Calculated properties

We ran HSE06+D3 on HfSe2IBr in C2 and found that its atomic volume is 28.2 Å^3/atom.

We ran r²SCAN on orthorhombic LuFeO3 and found that its atomic volume is 10.9 Å^3/atom. In experiments on it, the volume is 10.94 Å³/atom (diffraction).

We ran r2SCAN+D4 on Sb4TeS2 in R-3m and found that its atomic volume is 28.3 Å^3/atom.

When CoIr5 in Cmmm is calculated with r²SCAN, the atomic volume is 13.8 Å^3/atom.

We ran r²SCAN on PrNiGe2 in Cmcm and found that its atomic volume is 18.8 Å^3/atom.

We ran r²SCAN on Sr3AlO4F in I4/mcm and found that its atomic volume is 14.1 Å^3/atom.

We ran r2SCAN+rVV10 on GdSiBr in P-3m1 and found that its atomic volume is 24.9 Å^3/atom.

When CaMg2As2 in P-3m1 is calculated with r2SCAN+rVV10, the atomic volume is 23.1 Å^3/atom. In the lab, it shows a volume of 23.26 Å³/atom (diffraction).